* rock-salt LiI, under biaxial strain of +1.5% in the (001) plane, other dimensions fixed: mBJ hole mass (harmonic mean over directions) 0.811 m_e
* T2-MgAl<sub>2</sub>C<sub>2</sub> [P-3m1]: DFT-PBE hole mass (harmonic mean over directions) 0.609 m_e
* B1 CaSe: DFT-PBEsol hole mass (harmonic mean over directions) 0.377 m_e
* ZnGeN2 [R-3m]: vdW-DF-C09 hole mass (harmonic mean over directions) 0.613 m_e
* gamma-CuI [F-43m]: DFT (LDA) hole mass (harmonic mean over directions) 0.343 m_e [experiment: hole mass = 1.4 m_e (from emission band temperature shift, exciton-electron collision emission)]
* GaAlN2 [R3m]: DFT-PBEsol hole mass (harmonic mean over directions) 0.502 m_e
* cubic BaF2 [Fm-3m]: BLYP+D3 (remark: doubtful) hole mass (harmonic mean over directions) 3.889 m_e
* YScIn2N4 [I-4m2]: DFT-PBEsol (remark: doubtful) hole mass (harmonic mean over directions) 0.785 m_e
* rhombohedral Al1 Ga1 O3 [R3m], under biaxial strain of +1% in the (0001) plane, other dimensions fixed: PBE+D3(BJ) (remark: doubtful) hole mass (harmonic mean over directions) 1.178 m_e
* hexagonal B1 N1 [P-6m2]: LDA (VWN) (remark: doubtful) hole mass (harmonic mean over directions) 0.890 m_e
* cubic Ba1 Pb3 Se4 [Pm-3m]: WC hole mass (harmonic mean over directions) 0.138 m_e
* tetragonal Mg1 O3 Zn2 [I-4m2], under uniaxial strain of +1.5% in the [001] direction: DFT-PBEsol hole mass (harmonic mean over directions) 0.682 m_e, shear modulus (Hill average) 41.17 GPa, Young's modulus (Hill average) 112.2 GPa, elastic constant C11 213.6 GPa, elastic constant C12 72.56 GPa
* wurtzite CdSe, 2 GPa: revPBE hole mass (harmonic mean over directions) 0.215 m_e [experiment: CdSe (P63mc) at ambient pressure: hole mass = 0.6 m_e (density-of-states)]
* Mg3STe2 [I-4m2]: GLLB-SC hole mass (harmonic mean over directions) 0.576 m_e
* trigonal Al1 N2 Sc1 [P3m1], ε<sub>biax</sub> = -1.5% in the (0001) plane: DFT-PBEsol (remark: doubtful) hole mass (harmonic mean over directions) 3.199 m_e
* orthorhombic F3 Li2 Na1 [Immm]: PBE+D3(BJ) hole mass (harmonic mean over directions) 2.322 m_e
* dolomite CaMgC<sub>2</sub>O<sub>6</sub> [R-3], ε<sub>biax</sub> = -1% in the (0001) plane: DFT-PBE (remark: doubtful) hole mass (harmonic mean over directions) 3.686 m_e
* trigonal Al1 N3 Sc1 Y1 [P3m1]: DFT (LDA) (remark: doubtful: the gap is so narrow that the bands may be inverted) hole mass (harmonic mean over directions) 0.426 m_e
* rock-salt BaSe: DFT-PBEsol hole mass (harmonic mean over directions) 0.440 m_e, shear modulus (Hill average) 23.15 GPa, Young's modulus (Hill average) 58.29 GPa, elastic constant C11 94.57 GPa, elastic constant C12 13.16 GPa
* cubic ZnSe: PW91 hole mass (harmonic mean over directions) 0.217 m_e [experiment: hole mass = 0.6 m_e (density-of-states)]
* wurtzite ZnS [P63mc], -1% biaxial strain in the (0001) plane: DFT-PBEsol hole mass (harmonic mean over directions) 0.426 m_e, shear modulus (Hill average) 33.94 GPa, Young's modulus (Hill average) 89.76 GPa, elastic constant C11 132.0 GPa, elastic constant C12 65.70 GPa [experiment: unstrained ZnS (P63mc): hole mass = 1.4 m_e (along c, top), shear modulus = 33.3 GPa (single crystal), Young's modulus = 87.3 GPa (single crystal), C11 = 122 GPa (single crystal, ultrasonic), C12 = 59 GPa (single crystal, ultrasonic)]
* wurtzite AlP [P6<sub>3</sub>mc]: DFT-PBEsol hole mass (harmonic mean over directions) 0.439 m_e, shear modulus (Hill average) 44.05 GPa, Young's modulus (Hill average) 113.1 GPa, elastic constant C11 152.0 GPa, elastic constant C12 61.28 GPa
* cubic Br3 Cl1 Cu4 [P-43m]: DFT-PBE hole mass (harmonic mean over directions) 0.495 m_e, shear modulus (Hill average) 11.88 GPa, Young's modulus (Hill average) 32.67 GPa, highest zone-centre vibration of the computed cell 195.4 cm⁻¹, energy of mixing from CuBr and CuCl in the F-43m structure 3.116 meV/atom, Poisson's ratio (Hill average) 0.375
* 2H-SnS<sub>2</sub>, ε<sub>biax</sub> = -0.5% in the (0001) plane: LDA (VWN) hole mass (harmonic mean over directions) 0.740 m_e
* matlockite-type BaFI [P4/nmm]: DFT-PBEsol (remark: doubtful) hole mass (harmonic mean over directions) 0.868 m_e
* α-BeSO<sub>4</sub>, ε<sub>biax</sub> = +1.2% in the (001) plane: GLLB-SC (remark: doubtful) hole mass (harmonic mean over directions) 6.000 m_e
* monoclinic C4 Cs3 Pd2 Rb1 [Cm]: DFT-PBE (remark: doubtful) hole mass (harmonic mean over directions) 0.557 m_e
* GaSb-I, 4 GPa: WC hole mass (harmonic mean over directions) 0.061 m_e [experiment: GaSb (F-43m) at ambient pressure: hole mass = 0.06 m_e (smallest effective mass)]
* rhombohedral Bi1 Na1 Se2 [R-3m], keeping the NaInSe<sub>2</sub> lattice: PW91 hole mass (harmonic mean over directions) 0.922 m_e
* calcite CaCO<sub>3</sub>, under uniaxial strain of +1.5% in the [0001] direction: DFT (LDA) hole mass (harmonic mean over directions) 2.311 m_e
* B1 NaBr, under biaxial strain of -1.5% in the (110) plane, other dimensions fixed: DFT (LDA) hole mass (harmonic mean over directions) 0.995 m_e, energy relative to the unstrained cell 2.258 meV/atom, mean in-plane stress, positive in tension -1.017 GPa
* cooperite (PtS), under uniaxial strain of -1.5% in the [001] direction: revTPSS (remark: doubtful) hole mass (harmonic mean over directions) 0.368 m_e